DFT results

According to DFT (r2SCAN), Sc6SnGe2S3 in C2/m has a mean atomic volume of 20 Å³ per atom.
At the DFT (r2SCAN) level, SnMnAgSe<sub>4</sub> in #74 shows a mean atomic volume of 24 Å³ per atom.
According to r²SCAN+rVV10, KCmS<sub>2</sub> in #166 has a mean atomic volume of 27 Å³ per atom.
According to DFT (r2SCAN), CaNb<sub>2</sub>O<sub>21</sub>P<sub>6</sub> in #12 has a mean atomic volume of 15 Å³ per atom. Measurements on it find a volume of 14.41 Å³/atom (diffraction).
According to DFT (r2SCAN), Au<sub>2</sub>Pt<sub>2</sub>Ba<sub>5</sub> in #64 has a mean atomic volume of 34 Å³ per atom.
At the r²SCAN+rVV10 level, delta-GeS2 in I41/acd shows a mean atomic volume of 24 Å³ per atom. In the lab, GeS2 (I-42d) shows a volume of 22.88 Å³/atom (diffraction).
According to DFT (r2SCAN), ZrPaBa<sub>2</sub>O<sub>6</sub> in #123 has a mean atomic volume of 16 Å³ per atom.
According to DFT (r2SCAN), PuPdHg<sub>2</sub>O<sub>6</sub> in #12 has a mean atomic volume of 14 Å³ per atom.
According to r²SCAN+U, Ce3AmZr4O14 in R-3m has a mean atomic volume of 14 Å³ per atom.
At the r²SCAN+U level, Cr<sub>2</sub>SrF<sub>6</sub> in #12 shows a mean atomic volume of 15 Å³ per atom.
According to DFT (r2SCAN), CuPt<sub>2</sub>Sc<sub>4</sub> in #166 has a mean atomic volume of 19 Å³ per atom.
According to DFT (r2SCAN), AuPt<sub>2</sub>Mg<sub>3</sub>Y<sub>3</sub> in #189 has a mean atomic volume of 22 Å³ per atom.
At the r²SCAN+rVV10 level, Bi<sub>4</sub>InLa<sub>2</sub> in #115 shows a mean atomic volume of 33 Å³ per atom.
According to DFT (r2SCAN), PtIrRuTi in #47 has a mean atomic volume of 14 Å³ per atom.
According to r²SCAN+rVV10, BiBa<sub>8</sub>Sb<sub>3</sub>At<sub>4</sub> in #166 has a mean atomic volume of 47 Å³ per atom.
At the r²SCAN+rVV10 level, CuY<sub>4</sub>At<sub>5</sub> in #12 shows a mean atomic volume of 35 Å³ per atom.
According to r²SCAN+rVV10, Pb2InNpBr8 in P2/m has a mean atomic volume of 37 Å³ per atom.
According to DFT (r2SCAN), Ru<sub>6</sub>TiSc<sub>5</sub> in #71 has a mean atomic volume of 16 Å³ per atom.
At the r²SCAN+U level, Ni<sub>2</sub>Na<sub>2</sub>O<sub>5</sub> in #1 shows a mean atomic volume of 11 Å³ per atom.
At the DFT (r2SCAN) level, Ga<sub>3</sub>Pt<sub>4</sub>MnCa<sub>2</sub> in #115 shows a mean atomic volume of 19 Å³ per atom.
At the DFT (r2SCAN) level, FeCo5 in P-1 shows a mean atomic volume of 11 Å³ per atom.
According to r²SCAN+U+rVV10, Cr<sub>3</sub>SCl<sub>7</sub> in #156 has a mean atomic volume of 21 Å³ per atom.
According to r²SCAN+rVV10, PaNaK<sub>2</sub>Se<sub>4</sub> in #10 has a mean atomic volume of 29 Å³ per atom.
According to r²SCAN+U, CuLaSrSbO<sub>6</sub> in #7 has a mean atomic volume of 13 Å³ per atom.